First-principles data

Q: What does HSE give for NiGeO₃ (R32) (R32 order with 75% unlike pairs)?
A: The theoretical band gap E_g is 3.53 eV.

Q: What does SCAN+rVV10 give for Be2Zn2STe3 (R3m) (+3.38% shear strain between [11-20] and [0001])?
A: The theoretical band gap E_g is 1.03 eV.

Q: What does HSE give for GaNiAgSc (P-3m1)?
A: The theoretical band gap E_g is 0.00 eV.

Q: What does SCAN give for Ti₂LaKO₆ (Amm2)?
A: The theoretical band gap E_g is 2.32 eV.

Q: What does HSE give for Ba2ZnBi2 (Ibam) (+2.4% uniaxial strain along [010], other dimensions held)?
A: The theoretical band gap E_g is 0.62 eV.

Q: What does GGA-PBEsol give for Bi₁₀NbTiLa₆ (P-31m) (+1% biaxial strain in the (0001) plane)?
A: The theoretical band gap E_g is 0.00 eV.

Task: estimate the MS2 result for ScNbO4 (I41/a).
Answer: theoretical band gap E_g 3.67 eV
In experiments on ScNbO4 (monoclinic wolframite-type, P2/c), the band gap is 4.8 eV (powder, UV-vis diffuse reflectance).

Q: What does r²SCAN give for CH₄ (I-43m) (at 1 GPa)?
A: The theoretical band gap E_g is 8.69 eV.

Task: estimate the HSE result for MgCdZnSe2S (P1) (P1 order with 50% unlike pairs).
Answer: theoretical band gap E_g 2.52 eV

Task: estimate the HSE result for Ti₆C₃N₂ (C2/m) (-3% biaxial strain in the (010) plane, other dimensions held).
Answer: theoretical band gap E_g 0.00 eV

Task: estimate the HSE06@PBE result for InGaN2 (P3m1).
Answer: theoretical band gap E_g 1.23 eV
Experimentally, In0.5Ga0.5N (alloy, wurtzite, P63mc) has a band gap of 1.75 eV (film, 295 K, optical absorption).

Task: estimate the rSCAN result for ZrPtS4 (P2/m) (-0.5% uniaxial strain along [001]).
Answer: theoretical band gap E_g 0.87 eV

Q: What does MS2 give for Ru3Ge (Pm-3m)?
A: The theoretical band gap E_g is 0.00 eV.

Q: What does DFT-LDA give for Ge₅S₂Se₈ (C2/m)?
A: The theoretical band gap E_g is 0.00 eV.

Task: estimate the HSE06+D3(BJ) result for PtTi₂Se₆ (C2/m) (at 1.5 GPa).
Answer: theoretical band gap E_g 0.00 eV

Q: What does rev-vdW-DF2 give for TiMoTe₄ (P2/m)?
A: The theoretical band gap E_g is 0.00 eV.

Task: estimate the HSE result for CdPrTlSe₃ (Cmcm) (remark: doubtful).
Answer: theoretical band gap E_g 2.40 eV

Task: estimate the r²SCAN result for Co₂PbBaO₆ (P-6m2) (spins ferromagnetic).
Answer: theoretical band gap E_g 0.00 eV

Task: estimate the DFT-LDA result for Mn3Co2IrSi6 (C2/m).
Answer: theoretical band gap E_g 0.00 eV

Task: estimate the DFT-LDA result for SnAu₂Mn (Fm-3m).
Answer: theoretical band gap E_g 0.00 eV

Task: estimate the rev-vdW-DF2 result for Sb2Ga2SSe5 (Cm) (+0.75% uniaxial strain along [001]) (remark: doubtful: the gap is so narrow that the bands may be crossed or inverted).
Answer: theoretical band gap E_g 0.05 eV

Task: estimate the MGGAC result for Al₅SiS₄ (I4/m) (at 8 GPa).
Answer: theoretical band gap E_g 0.00 eV

Task: estimate the HSE12 result for NbHf₂S₃Te₃ (P3m1).
Answer: theoretical band gap E_g 0.00 eV

Task: estimate the MN12-SX result for GaIn₃Y₄O₁₂ (P-1).
Answer: theoretical band gap E_g 3.54 eV